Calculated properties

| Formula | Symmetry | System | Functional | Remark | Result | measured |
|---|---|---|---|---|---|---|
| La2YLuO6 | P3m1 | +0.5% uniaxial strain along [11-20] | CHGNet 0.3.0 (machine-learned potential) | - | strain energy 0.015 meV atom⁻¹; uniaxial normal stress (compression negative) 0.031 GPa | - |
| K$_4$NiPdAs$_4$ | C2/m, No. 12 | - | revPBE | doubtful: it includes the strain energy of another functional's geometry | E$_{form}$ -0.4 eV per atom | - |
| SrTiO3 | P4mm | - | HSE06 | - | calculated minimum vertical band gap 3.771 eV | SrTiO3 (cubic perovskite, Pm-3m): smallest direct gap = 3.77 eV (single crystal, 300 K, spectroscopic ellipsometry) |
| Ti$_2$PdZn | P4/mmm, No. 123 | - | rSCAN | - | average volume per atom 15 Å^3/atom | - |
| NbW2CN2 | P3m1 | - | PET-OMat-S (machine-learned potential) | - | lowest zone-center optical phonon frequency (negative if imaginary) 103.4 1/cm | - |
| La$_2$ScMo | Pmm2, No. 25 | - | LDA | - | theoretical density 7.574 g/cc; mean nearest-neighbour distance 2.927 angstrom; lattice parameter along the a axis 3.017 angstrom; cell length b 5.133 angstrom; unit-cell parameter c 5.928 angstrom; average distance from the Mo site to its 12 nearest neighbors 3.189 angstrom | - |
| MgCu$_2$Se$_2$ | P$\bar{4}$m2, No. 115 | +1% uniaxial strain along [100] | PBE+D3(BJ) | - | average volume per atom 19 Å^3/atom | - |
| fcc palladium | - | - | optB88-vdW | - | single-crystal elastic constant C44 66.78 GPa; Poisson's ratio (Hill) 0.389; polycrystalline longitudinal elastic wave velocity v$_l$ 4.383 km s⁻¹; shear sound speed (polycrystalline) 1.867 km s⁻¹; Debye temperature from elastic constants 253.1 K | C44 = 72 GPa (single crystal), Poisson's ratio = 0.39 (fcc, 298 K, annealed), longitudinal speed of sound = 4540 m/s (fcc, 293 K), transverse speed of sound = 1.958 km/s (298 K, quasi-isotropic), Debye temperature = 275 K (fcc, 298 K, calorimetric) |